AuInGa2 (P4/mmm, tetragonal), in the unit cell of AuInSn2 by r2SCAN → nearest-neighbor distance averaged over all atoms 2.999 Å, mean Ga-site bond distance (CN = 13) 3.270 Å
La2Ag2O5 (C2/m, monoclinic), (100) in-plane biaxial strain of -4.5% by MS0 → calculated band gap E_g 0.00 eV
NaLi2Zr3Rh3Sn3 (Imm2, orthorhombic), P = 9 GPa by r2SCAN → average volume per atom 16.2 Å³/atom
GeBi2SeTe3 (R3m, rhombohedral), (11-20) in-plane biaxial strain of +3.6% by BEEF-vdW (remark: doubtful: the gap is so narrow that the bands may be crossed or inverted) → calculated band gap E_g 0.11 eV
BaZnOTe (P6_3mc, hexagonal) by r2SCAN → mass per unit volume 5.548 g/cm^3, nearest-neighbor distance averaged over all atoms 2.273 Å, a 4.319 Å, lattice parameter c 12.83 Å, mean Ba-site bond distance (CN = 3) 2.590 Å
Cd3Se2S (Cmc2_1, orthorhombic) by B3LYP → calculated band gap E_g 2.00 eV
ordered Hg0.5Zn0.5S (Pna2_1, orthorhombic), (001) in-plane biaxial strain of -1% by PBEsol → lowest zone-center optical phonon frequency (negative if imaginary) 30.84 cm^-1
BaIrPdO6 (P312, trigonal), -2.4% biaxial strain in (0001), no Poisson relaxation by PBEsol (remark: without LO-TO splitting) → ω_max(Γ) 693 cm^-1
Cs3Rb3H3BrCl2 (Cm, monoclinic) by AM05 → average volume per atom 36.6 Å³/atom
NbWS4 (C2/m) by LDA → density of states N(E) averaged over approximately E_F ± 0.2 eV 0.475 states/eV per atom
ilmenite-type ZnSiO3 (R-3, rhombohedral) by MS1 → average volume per atom 9.1 Å³/atom; vs experimental value: ZnSiO3 (C2/c): volume = 11.05 Å³/atom (diffraction)
Ba3Ti2S7 (I4/mmm, tetragonal), P = 1 GPa by PBEsol → lowest zone-center optical phonon frequency (negative if imaginary) 37.77 cm^-1
2H-TaSe2, +1.6% uniaxial deformation along [1-100] by HSE06+D3(BJ) → density of states N(E) averaged over approximately E_F ± 0.2 eV 0.639 states/eV per atom, strain-induced change in total energy 2.552 meV per atom, stress along the uniaxial loading direction (positive for tension) 2.554 GPa
wurtzite InP, shear strain of +3% between the [11-20] and [0001] directions by HSE06 → nearest-neighbor distance averaged over all atoms 2.548 Å, d_min(In–first shell) 2.548 Å, longest In–X distance (X = first-shell neighbor) 2.562 Å
MgZrIrAl (F-43m, cubic) by HSE06 (remark: without LO-TO splitting) → ω_max(Γ) 341 cm^-1
MgZn2CdSTe3 (Pm, monoclinic) by PBEsol → m_e* 0.11 m0
LaTiIr2Ga (I-4m2, tetragonal) by HSE06 → bulk modulus B_0 145 GPa
Mg3Cu2Tl (P4/mmm) by TM (remark: doubtful: the cell isn't fully relaxed) → density of states N(E) averaged over approximately E_F ± 0.2 eV 0.282 states/eV per atom
cubic AlP by DSH → calculated band gap E_g 2.53 eV; vs experimental value: band gap = 2.43 eV (zincblende, 300 K, indirect)
CN (Pnnm), -1.5% biaxial strain in the (010) plane by HSE06+BSE → n(589 nm) with excitonic effects 2.283; vs experimental value: CN (Pbca): refractive index = 1.462 (film, at 670 nm, 100 K, two-laser interferometry)
CsAt (Pm-3m, cubic) by HSE06 → calculated band gap E_g 3.73 eV
Co5AlIn2 (I4/mmm) by HSE06 → density of states N(E) averaged over approximately E_F ± 0.4 eV 0.300 states/eV per atom, spin polarisation in the vicinity of the Fermi level -35.00 %, maximum site-projected spin moment 2.138 Bohr magnetons
BaCa2Br6 (P-31m, trigonal) by PET-OMat-S (machine-learned potential) → Voigt–Reuss–Hill shear modulus 7.01 GPa, E_Hill 18.77 GPa, elastic stiffness c11 31.03 GPa, elastic stiffness c12 17.23 GPa, elastic stiffness c13 15.13 GPa, elastic stiffness c33 21.46 GPa
ZnAl2Se4 (I-42m, tetragonal), (110) in-plane biaxial strain of -1% by r2SCAN (remark: without LO-TO splitting) → ω_max(Γ) 412 cm^-1
Ba2Ag2AsP (P-6m2, hexagonal) by r2SCAN → lowest zone-center optical phonon frequency (negative if imaginary) 67.94 cm^-1
ScNi4Cu (F-43m, cubic) by PBEsol → calculated band gap E_g 0.00 eV
Sc3Co2PdAg3Zn3 (Imm2) by PBEsol → formation energy from the elements -0.26 eV per atom
Ag2GeS3 (Cmc21) by TPSSh → calculated band gap E_g 1.29 eV; vs experimental value: band gap = 2.04 eV (powder, UV-vis diffuse reflectance)
CdZn3S3Te (P3m1) by r2SCAN (remark: without LO-TO splitting) → ω_max(Γ) 333 cm^-1
CoRhF6 (R-3, rhombohedral) by PBEsol → net spin moment 0.50 μ_B/atom
Al6AsP2Sb3 (C2/m, monoclinic) by PBEsol+D3(BJ) (remark: doubtful: it includes the strain energy of another functional's geometry) → formation energy from the elements -0.14 eV per atom
SrTiO3 (R-3c) by HSE06 → a 5.512 Å, lattice parameter c 13.50 Å, mass per unit volume 5.147 g/cm^3, nearest-neighbor distance averaged over all atoms 2.098 Å; vs experimental value: SrTiO3 (Pm-3m): density = 5.122 g/cm³ (293 K)